r2SCAN run on Sc₃SiTe₂ in P3̄m1, no. 164 finished: shear modulus = 43 GPa, Young's modulus = 106 GPa
PBEsol run on K2LiAsO4 in P21/c finished: bulk modulus = 32 GPa
HSE06+D3 run on InAl₄BiSb₄ in R3m, no. 160 finished: formation energy = -0.1 eV per atom
r2SCAN run on LiO₂ (lithium superoxide) in Cmc2₁, no. 36 finished: density = 2.46 g/cm³, energy above competing phases = 78 meV/atom, cohesive energy = 3.37 eV/atom, states at Fermi level = 0.25 per eV per atom
r2SCAN run on AlN (aluminum nitride) finished: lattice thermal conductivity along a at 300 K by the Boltzmann equation in r2SCAN = 341.75 W/(m K), lattice thermal conductivity along b at 300 K by the Boltzmann equation in r2SCAN = 341.75 W/(m K), lattice thermal conductivity along c at 300 K by the Boltzmann equation in r2SCAN = 308.63 W/(m K), free path beyond which half of the heat is carried at 300 K by the Boltzmann equation in r2SCAN = 262.0 nm, mean lattice thermal conductivity with one isotope of each element at 300 K by the Boltzmann equation in r2SCAN = 331.04 W/(m K), share of the heat-carrying phonons' scattering that is by four-phonon collisions at 300 K by the Boltzmann equation in r2SCAN = 2.0 % [experiment: thermal conductivity 285 W/(m K) (hexagonal), thermal conductivity 260 W/(m K) (ceramic, >99.8% purity)]
r2SCAN run on NaBO₂ (sodium metaborate) in R3̄c, no. 167 finished: density = 1.57 g/cm³, energy above competing phases = 98 meV/atom, cohesive energy = 5.57 eV/atom [experiment: NaBO2 (phase not stated): density 2.46 g/cm³ (298 K, hexagonal crystals)]
r2SCAN, Reuss's bound at 300 K run on Hf₂Rh₅PtB in P4/mmm, no. 123 finished: Reuss bulk modulus at 300 K by r2SCAN = 235.6 GPa
r2SCAN run on MgZnSi₂N₄ in P2₁, no. 4 finished: shear modulus = 120 GPa, Young's modulus = 300 GPa
r2SCAN+U run on Ca₂Cu₃O₅ in Cmmm, no. 65 finished: volume = 12 Å³ per atom
r2SCAN run on Pd₃Au₂Cd in P3̄m1, no. 164 finished: shear modulus = 35 GPa, Young's modulus = 97 GPa
an independent-particle absorption spectrum (r2SCAN, shifted to HSE06's gap) run on wolframite-type zinc molybdate finished: calculated height of the onset of absorption above the band gap = 0.09 eV, birefringence at 589 nm = 0.222, refractive index at 589 nm = 2.42
harmonic phonons (r2SCAN, with PBEsol+U's Born charges) run on NaNiF₃ (sodium nickel fluoride) in Cmcm, no. 63 finished: lowest optical phonon at Γ (negative if imaginary) by r2SCAN = 95 cm⁻¹, highest phonon at Γ without the LO shift by r2SCAN = 488 cm⁻¹, lowest phonon among the waves that double the cell (negative if imaginary) by r2SCAN = 56 cm⁻¹, most imaginary phonon (negative, or 0 if there is none) by r2SCAN = 0 cm⁻¹, top of the phonon spectrum by r2SCAN = 543 cm⁻¹, mean phonon frequency by r2SCAN = 263 cm⁻¹
r2SCAN run on GeSi in P3̄m1, no. 164 finished: shear modulus = 62 GPa, Young's modulus = 150 GPa
Boltzmann equation in r2SCAN run on BeNiO₂ in P4₂/mmc, no. 131, temperature: 300, grain: 20 finished: mean lattice thermal conductivity at 300 K by the Boltzmann equation in r2SCAN = 134.65 W/(m K), lattice thermal conductivity in its worst direction at 300 K by the Boltzmann equation in r2SCAN = 91.14 W/(m K), ratio of the best direction's lattice thermal conductivity to the worst's at 300 K by the Boltzmann equation in r2SCAN = 1.72, mean width of the phonons, as a share of their frequency, at 300 K by the Boltzmann equation in r2SCAN = 0.22 %, share of the lattice thermal conductivity that is tunnelling between modes at 300 K by the Boltzmann equation in r2SCAN = 0.16 %, mean lattice thermal conductivity in r2SCAN at 300 K in grains of 20 nm = 24.2 W/(m K)
r2SCAN run on SrPbLa2Ni2Ru2O12 in P1 finished: formation energy = -2.1 eV per atom
r2SCAN run on Mg₂InB₂ in P6̄m2, no. 187 finished: formation energy = -0.1 eV per atom
r2SCAN run on FePt₂Zn in P4/mmm, no. 123 finished: largest atomic moment = 3.35 μB, magnetisation = 0.77 T, size of the spin polarisation at Fermi level = 39 %, lead of parallel spins over the best other order = 44.6 meV per magnetic atom
an independent-particle absorption spectrum (r2SCAN, shifted to HSE06's gap) run on YNbO3 in Pca21 finished: calculated height of the onset of absorption above the band gap = 0.02 eV, birefringence at 589 nm = 1.172, refractive index at 589 nm = 2.88
phonons alone in r2SCAN, at 300 K run on MgAg7 in Fm-3m, spin-orbit: if heavy finished: phonon-limited resistivity at 300 K = 2.78 μΩ cm, mean free path of electrons at 300 K in r2SCAN, with any correction for spin-orbit coupling = 33.3 nm
r2SCAN run on BN (boron nitride) in P4₂/mnm, no. 136 finished: bulk modulus = 368 GPa [experiment: BN (cubic, F-43m): bulk modulus 369 GPa]
r2SCAN run on Ag₄HgP₁₂ in P2₁/c, no. 14 finished: shear modulus = 31 GPa, Young's modulus = 80 GPa
QSGW with the vertex run on Ba₃SiO in P6₃/m, no. 176 finished: band gap by QSGW with the vertex = 1.23 eV, least direct gap by QSGW with the vertex = 1.23 eV [experiment: Ba3SiO (orthorhombic inverse perovskite, Pnma): band gap 0.62 eV (ceramic, 300 K, diffuse reflectance)]
r2SCAN run on ZrRhSi in P6̄2m, no. 189, spin-orbit: if heavy finished: logarithmic mean energy of the phonons that couple in r2SCAN, with any correction for spin-orbit coupling = 16.6 meV, London penetration depth without defects in r2SCAN, with any correction for spin-orbit coupling = 91 nm, coherence length without defects in r2SCAN, with any correction for spin-orbit coupling = 68 nm, spread of the superconducting gap over the Fermi surface in r2SCAN, with any correction for spin-orbit coupling = 60 %, product of λ and the phonons' mean square energy in r2SCAN, with any correction for spin-orbit coupling = 283 meV²
r2SCAN run on Be₂Ge₃O₈ in C2/m, no. 12 finished: density = 5.27 g/cm³, energy above competing phases = 29 meV/atom, cohesive energy = 5.38 eV/atom